Computed values

As measured, VMoO5 (P4/n) has a volume of 13.30 Å³/atom (diffraction). With r2SCAN+U+rVV10, we obtain for VMoO5 (space group P1) a V/N of 12.8 Å³ per atom.
With DFT-r2SCAN, we obtain for Na4Si2Se5 (space group #2) an E_above_hull of 0.0 meV per atom, an E_coh of 3.44 eV atom⁻¹ and a crystallographic density Dx of 3.37 g/cm³.
Calculations on Nb2RhTe6 (space group #12) with r2SCAN+rVV10 yield a wavelength of the reflectance dip of 580 nm and a reflectivity at the dip of 38 %.
With DFT-r2SCAN, we obtain for Ca2Ni4SiP3 (space group #99) a mean imaginary part of the interband dielectric function from 800 to 2500 nm of 24.
Calculations on K3GeSe3 (space group C2/m) with r2SCAN+rVV10 yield a compression modulus of 22 GPa.
With DFT-r2SCAN, we obtain for Y6P5F (space group #12) a C11 of 154 GPa, a C12 of 43.2 GPa, a C13 of 52.1 GPa, a C22 of 154 GPa, a C23 of 51.5 GPa and a C33 of 146 GPa.
Calculations on YScIn2 (space group #47) with DFT-r2SCAN yield a V/N of 24.3 Å³ per atom.
With DFT-HSE06, we obtain for ScMnFeSi2 (space group I-4m2) a theoretical band gap Eg of 0.00 eV.
Calculations on LaOsO5 (space group #15) with DFT-r2SCAN yield a formation energy of -2.01 eV atom⁻¹.
Calculations on Co5Zn (space group #189) with DFT-r2SCAN yield an average Bader volume per Co atom of 11.1 Å³ and an average Bader volume per Zn atom of 10.9 Å³.
Calculations on Rb2Te2O7 (space group Pbam) with r2SCAN shifted to the HSE06 gap yield a real part of the refractive index for E ∥ a at 589 nm of 1.88, a n (E ∥ b, λ = 589 nm) of 1.88 and a n (E ∥ c, λ = 589 nm) of 1.86.
Calculations on ordered W0.5Mo0.5Cr (space group #123) with DFT-r2SCAN yield a C11 of 429 GPa, a C12 of 211 GPa, a C13 of 145 GPa, a C33 of 499 GPa, a C44 of 109 GPa and a C66 of 176 GPa.